DFT results

Li$_{4}$Ta$_{3}$W$_{3}$ (Amm2); LDA (VWN); DOS within ~0.4 eV of E$_{F}$ 0.830 states/eV per atom
Cd$_{3}$HgSe$_{6}$Zn$_{2}$ (P3m1); r²SCAN; D$_{calc}$ 5.891 g/cm³; average nearest-neighbor distance ⟨d$_{NN}$⟩ 2.554 angstrom; unit-cell edge length a 4.220 angstrom; c-axis length 20.88 angstrom; Se-site bond length averaged over the 4 nearest neighbours 2.596 angstrom
CGaMg$_{3}$ (Pm-3m); PBEsol; E$_{form}$ 0.14 eV/atom
Co$_{3}$Ni$_{2}$ (R-3m); r²SCAN (remark: without LO-TO splitting); maximum zone-center phonon frequency (no LO-TO splitting) 287 cm^-1
Ag$_{5}$ScSi (P4/mmm), at the lattice parameters of ScPt$_{5}$Si; PBEsol; intrinsic resistivity at 300 K 11.9 μΩ·cm
Br$_{2}$Cl$_{4}$Rb$_{2}$Ti (I4/mmm); PET-OMat-S+D3(BJ) (machine-learned potential); lowest ω$_{opt}$(Γ) (< 0 if imaginary) 25.82 cm^-1
MgMoO4 (C2/c); r²SCAN; calculated E$_{g}$^dir 3.366 eV [measured: MgMoO4 (C2/m): optical gap 4.97 eV (the energy at which the edge's Urbach tails converge, from 100 to 500 K, by optical absorption, on a single crystal)]
Ta$_{2}$O$_{5}$ (ditantalum pentoxide) (Cmmm); PBEsol; calculated E$_{g}$ 2.10 eV [measured: Ta2O5 (phase not stated): band gap 4.0 eV (n-type)]
Cu$_{2}$GaBS$_{4}$ (I$\bar{4}$, tetragonal), +3% strain applied along the [100] axis; r²SCAN; lowest ω$_{opt}$(Γ) (< 0 if imaginary) 83.14 cm^-1
Mg2CdPd3Zn2 (Immm); PET-MAD-S 1.6 (machine-learned potential); polycrystalline shear modulus in the Voigt-Reuss-Hill approximation 37.16 GPa; polycrystalline Young's modulus (Hill) 98.76 GPa; largest normal-mode wavenumber at the simulation cell's Brillouin-zone center 262.9 cm^-1; formation energy referenced to the Immm phases of Mg$_{3}$Pd$_{3}$Zn$_{2}$ and Cd$_{3}$Pd$_{3}$Zn$_{2}$ -15.40 meV per atom; isotropic Poisson ratio (VRH) 0.329; aggregate compressional wave velocity V$_{P}$ 4.248 km s⁻¹
Al$_{7}$In$_{5}$Ru$_{4}$ (Cm); r²SCAN; calculated E$_{g}$ 0.00 eV
As$_{2}$BaHgSr (Cmc2$_{1}$); PET-OMat-S (machine-learned potential); polycrystalline shear modulus in the Voigt-Reuss-Hill approximation 21.35 GPa; polycrystalline Young's modulus (Hill) 53.49 GPa; isotropic Poisson ratio (VRH) 0.253; aggregate compressional wave velocity V$_{P}$ 3.249 km s⁻¹; shear sound speed (polycrystalline) 1.869 km s⁻¹; Debye temperature from elastic constants 196.2 K
Hf$_{2}$SSe$_{2}$Te (P3m1), at the lattice parameters of Ge$_{2}$SSe$_{2}$Te; r2SCAN+rVV10; average nearest-neighbor distance ⟨d$_{NN}$⟩ 2.621 angstrom; mean first-shell distance at the Hf site 2.587 angstrom
CuLiO$_{4}$Sr$_{2}$ (P4/mmm); HSE06 (remark: without LO-TO splitting); maximum zone-center phonon frequency (no LO-TO splitting) 612 cm^-1
AcF$_{6}$Ga (R-3m); PBEsol; C33 224.0 GPa; C44 32.28 GPa; isotropic Poisson ratio (VRH) 0.331; aggregate compressional wave velocity V$_{P}$ 4.928 km s⁻¹; shear sound speed (polycrystalline) 2.478 km s⁻¹; Debye temperature from elastic constants 355.0 K
Ca4Mn4Sn3Ge (I4mm); HSEsol (remark: not the ground state); DOS within ~0.4 eV of E$_{F}$ 0.314 states/eV per atom; spin polarisation near the Fermi level -39.68 %; largest on-site spin moment 4.481 μ_B
Al$_{3}$AuCa$_{3}$Ge$_{2}$ (P-62m); optB88-vdW; DOS within ~0.2 eV of E$_{F}$ 0.160 states/eV per atom
Pt$_{2}$Ti (I4/mmm); MS-B86bl; cell volume per atom 15.4 Å^3/atom
Mg$_{3}$S$_{4}$Zn (R-3m); r²SCAN; E$_{form}$ -1.42 eV/atom
Al$_{2}$NbSe$_{8}$Ta (Immm); SevenNet-l3i5 (machine-learned potential); E$_{form}$ -0.62 eV/atom
NbP$_{2}$ (niobium diphosphide) (C2/m), ε$_{biax}$ = +1% in the (001) plane; PET-OMat-S (machine-learned potential); cell volume per atom 16.5 Å^3/atom
Br$_{4}$Cl$_{2}$CsSbZn (C2); r2SCAN+D3(BJ); calculated E$_{g}$ 3.33 eV
Pb2Zn2STe2Se (Pm); HSE06; cell volume per atom 29.5 Å^3/atom
NbNi$_{2}$ (Immm); vdW-DF-C09; DOS within ~0.2 eV of E$_{F}$ 0.732 states/eV per atom; average band velocity magnitude at E$_{F}$ 3.926 10⁵ m/s
AgCr2BiCl8 (I422); r2SCAN+rVV10 (remark: not the ground state); electron effective mass m* 1.46 m_e
As$_{2}$CaMgNa$_{2}$ (P-4m2); HISS (remark: doubtful); reciprocal of the direction-averaged inverse hole effective mass 1.533 m_e
CoO$_{2}$Sr (P3$_{1}$21); r²SCAN; largest normal-mode wavenumber at the simulation cell's Brillouin-zone center 620.0 cm^-1; largest on-site spin moment 2.450 μ_B
SrY$_{2}$O$_{4}$ (strontium yttrate) (Fd-3m), at the lattice parameters of SrIn$_{2}$O$_{4}$; HSE06; calculated E$_{g}$ 5.74 eV [measured: unstrained SrY2O4 (Pnma): band gap 6.1 eV (vacuum-ultraviolet reflectance)]
MgZr2Pd3 (P4/mmm); PET-OMat-S (machine-learned potential); cell volume per atom 18.0 Å^3/atom
H$_{6}$IrNaPb (P3m1); LDA; calculated E$_{g}$^dir 2.148 eV
ZnPd2Cu (Fm-3m), -1.6% biaxial strain in the (110) plane; CHGNet 0.3.0 (machine-learned potential); energy difference ΔE with respect to the unstrained lattice 3.757 meV per atom; avg. in-plane stress (+ = tension) -2.784 GPa
GaAl2P2As (P3m1), at 2 GPa; GW (G0W0 from HSE06); calculated E$_{g}$^dir 3.025 eV